{"compound": "KBaSc2O6", "space_group": "P4/mmm", "method": "OFR2", "volume [Å³/atom]": 14.3}
{"compound": "TiCu₂Ni₂", "space_group": "#139", "method": "DFT-PBEsol", "volume [Å³/atom]": 11.9}
{"compound": "AlB₂ (aluminum diboride)", "space_group": "#191", "method": "LAK", "volume [Å³/atom]": 8.4}
{"compound": "Ag₃PS₄ (silver thiophosphate)", "space_group": "#31", "method": "DFT-PBEsol", "volume [Å³/atom]": 20.6, "expt.": "volume 21.32 Å³/atom (diffraction)"}